We ran GGA-PBE on K1 Sb1 Zn1 in P4/nmm, #129 and found that its volume is 29.8 Å³/atom. Measurements on K1 Sb1 Zn1 (P63/mmc) find a volume of 31.24 Å³/atom (diffraction).
We ran GGA-PBE on Ba1 H1 I1 in P4/nmm, #129 and found that its volume is 29.5 Å³/atom. In experiments on it, the volume is 30.56 Å³/atom (diffraction).
When Be16 C3 N7 in R$\bar{3}$m, #166 is calculated with r²SCAN, the volume is 6.9 Å³/atom.
We ran r²SCAN on H1 Rb1 Se1 in P4/nmm, #129 and found that its volume is 26.6 Å³/atom.
We ran GGA-PBE on B1 Be3 Ir2 Ni2 in Cmmm, #65 and found that its volume is 9.8 Å³/atom.
When Cr1 H1 O3 in P1, #1 is calculated with r²SCAN, the volume is 10.9 Å³/atom.
We ran r²SCAN on tetragonal Mn$_2$Sb in P4/nmm, #129 and found that its volume is 18.8 Å³/atom. Measurements on it find a volume of 18.17 Å³/atom (diffraction).
We ran GGA-PBE on Pd2 Ru1 in P$\bar{3}$m1, #164 and found that its volume is 14.8 Å³/atom.
We ran GGA-PBE on Na2LiTaO4 in P2/c and found that its volume is 11.4 Å³/atom.
When Ge in P$\bar{6}$m2, #187 is calculated with r²SCAN, the volume is 22.9 Å³/atom. Measurements on Ge (Fd-3m) find a volume of 22.63 Å³/atom (diffraction).
We ran r²SCAN on Na3Mg2Cd4P5 in R-3m and found that its volume is 21.7 Å³/atom.
When D019 MgCd$_3$ in P6$_3$/mmc, #194 is calculated with r²SCAN, the volume is 20.9 Å³/atom. As measured, it has a volume of 21.22 Å³/atom (diffraction).
We ran r2SCAN+U on La2CrO2Cl4 in P-1 and found that its volume is 21.9 Å³/atom.
When LiPtPb in P63/mmc is calculated with r²SCAN, the volume is 18.9 Å³/atom.
We ran r2SCAN+U on Bi3 Mn2 O14 Sb3 in R$\bar{3}$m, #166 and found that its volume is 13.0 Å³/atom.
We ran r²SCAN on Y3NF6 in Fd-3m and found that its volume is 13.6 Å³/atom.
We ran r2SCAN+rVV10 on Fr2ZrCdPo4 in C2 and found that its volume is 45.7 Å³/atom.
We ran r²SCAN on Be3 K1 Li2 P3 in P2$_1$/m, #11 and found that its volume is 17.5 Å³/atom.
We ran r²SCAN on GdTa4C5 in I4/m and found that its volume is 11.9 Å³/atom.
When Au1 Br4 Cu1 in P1, #1 is calculated with r2SCAN+D4, the volume is 28.3 Å³/atom.
When La2CoScO6 in P21/c is calculated with GGA-PBE, the volume is 12.2 Å³/atom.
When LaRuP in P4/nmm is calculated with GGA-PBE, the volume is 22.2 Å³/atom.
We ran GGA-PBE on KNaBr2 in R-3m and found that its volume is 32.3 Å³/atom.
We ran GGA-PBE on P3 S1 U3 in R3c, #161 and found that its volume is 19.7 Å³/atom.
We ran r2SCAN+U on Cr2 O7 Y2 in I4$_1$/a, #88 and found that its volume is 11.2 Å³/atom.
We ran HSE on As1 Ba2 Bi1 O6 in Amm2, #38 and found that its volume is 17.6 Å³/atom.
We ran GGA-PBEsol on Ag1 S2 Y1 in R$\bar{3}$m, #166 and found that its volume is 20.4 Å³/atom.
We ran r²SCAN on Al2 Cu2 Eu1 in I4/mmm, #139 and found that its volume is 18.1 Å³/atom.
When Ba1 Mn2 O3 in Immm, #71 is calculated with r2SCAN+U, the volume is 14.2 Å³/atom. In the lab, it shows a volume of 14.23 Å³/atom (diffraction).
When Co1 K1 S2 in R$\bar{3}$m, #166 is calculated with GGA-PBE, the volume is 18.6 Å³/atom.
We ran r2SCAN+rVV10 on Cr1 Cs2 P2 in Cmcm, #63 and found that its volume is 31.6 Å³/atom.
We ran HSE on Ca1 Cu2 S2 in P$\bar{3}$m1, #164 and found that its volume is 17.7 Å³/atom.